Calculated properties

compound & space group & case & method & calculated bandgap energy [eV] & experimental value \\
\hline
YInSe2 & R-3m & start: r²SCAN & GW (G0W0@r2SCAN) & 1.7 & - \\
spinel CdLu$_2$Se$_4$ & - & - & HSE06 hybrid DFT & 1.5 & - \\
cubic Laves phase Rh$_2$Gd & - & - & r2SCAN meta-GGA & 0.0 & - \\
orthorhombic perovskite AlScO$_3$ & - & - & HSE06 hybrid DFT & 6.6 & - \\
rhombohedral BiInSe$_3$ (bismuth indium selenide) & #160 & - & HSE06 hybrid DFT & 1.1 & BiInSe3 (alloy, R-3m): band gap 0.85 eV (film, optical) \\
orthorhombic Ba$_2$WO$_5$ (barium tungsten oxide) & #62 & - & DD-r2SCANH with spin-orbit coupling & 5.2 & band gap 3.9 eV (powder, UV-vis diffuse reflectance) \\
Ca16N8SF7 & P-1 & - & HSE06 hybrid DFT & 0.7 & - \\
TaReSi & Pnma & - & r2SCAN+rVV10 & 0.0 & TaReSi (Ima2): band gap 0 eV (a metal, no gap) \\
calcite-type AlBO3 & R-3c & - & an optimally tuned hybrid & 9.8 & - \\
triclinic RuCo$_8$Ge$_8$Te$_7$ & #1 & - & HSE06 hybrid DFT & 0.5 & - \\
tetragonal AgZn$_2$AlS$_4$ (silver zinc aluminum sulfide) & #121 & - & HSE06 hybrid DFT & 3.1 & - \\
trigonal BiGeSe$_3$ & #162 & - & HSE06+D3 & 0.7 & - \\
rhombohedral Ba$_3$SrTi$_4$O$_{12}$ (barium strontium titanium oxide) & #160 & nonmagnetic calculation & r2SCANh & 3.6 & - \\
orthorhombic Zn$_2$NCl & #33 & start: r²SCAN & GW (G0W0@r2SCAN) & 4.0 & band gap 3.21 eV \\
monoclinic Si$_6$O$_{11}$(C$_4$H$_{10}$N$_2$)(OH)$_2$ & #15 & - & HSE06 hybrid DFT & 5.3 & - \\
monoclinic MgTeO$_4$ & #14 & - & HSE06 hybrid DFT & 3.3 & - \\
trigonal CaBi$_2$O$_6$ (calcium bismuth oxide) & #162 & - & DD-r2SCANH with spin-orbit coupling & 3.8 & - \\
monoclinic CdPb$_2$TeO$_6$ & #15 & - & HSE06 hybrid DFT & 3.2 & - \\
tetragonal In$_3$AgAs$_2$Te$_2$ & #115 & - & HSE06 hybrid DFT & 0.4 & - \\
ThOSe & P4/nmm & - & r2SCAN meta-GGA & 1.2 & band gap 1.65 eV (single crystal, single-crystal optical absorption) \\
orthorhombic BaY$_2$O$_4$ (barium yttrium oxide) & #62 & - & HSE06 hybrid DFT & 4.8 & - \\
RhAs2 & P21/c & - & r2SCAN+rVV10 & 0.4 & optical gap 1.15 eV (powder, 298 K, diffuse reflectance) \\
covellite CuS & #194 & - & r2SCAN meta-GGA & 0.0 & - \\
orthorhombic BaYCuTe$_3$ (barium yttrium copper telluride) & #63 & - & an optimally tuned hybrid with spin-orbit coupling & 1.3 & - \\